* SnSi3O8 (Pmmm): r²SCAN formation enthalpy -2.45 eV per atom
* layered LiNbO2, +2% biaxial strain in the (10-10) plane, other dimensions held: SOGGA frequency of the lowest Γ-point optical mode (negative values denote imaginary frequencies) 60.24 cm⁻¹, average electronic part of the relative permittivity 8.546, isotropically averaged refractive index n(λ → ∞) 2.923
* Zr2Nb2Zn (I4/mmm): PET-OMAD-S (machine-learned potential) (remark: without LO-TO splitting) ω_max(Γ) 205 cm⁻¹
* SbSeI (C2/m): HSE06+D3(BJ) average volume per atom 30.7 Å^3/atom [experiment: SbSeI (Pnma): volume 31.15 Å³/atom (diffraction)]